First-principles data

Q: What does r2SCAN give for the (210) surface of Ho2MgGe2 (P4/mbm)?
A: The surface energy γ is 1.4 J m⁻².

Task: estimate the r²SCAN+U+rVV10 result for CaMnO3 (Pnma).
Answer: heat of formation -2.6 eV per atom
Experiment gives it a formation enthalpy of -1238 kJ/mol (powder).

Q: What does RPBE give for the (101) surface of YNiGa (Pnma)?
A: The RPBE Ead(CO) is -1.81 eV.

Q: What does r²SCAN+rVV10 give for a neutral Al vacancy in LiAlTe2 (I-42d)?
A: The change in net magnetic moment per vacancy is 1 μB.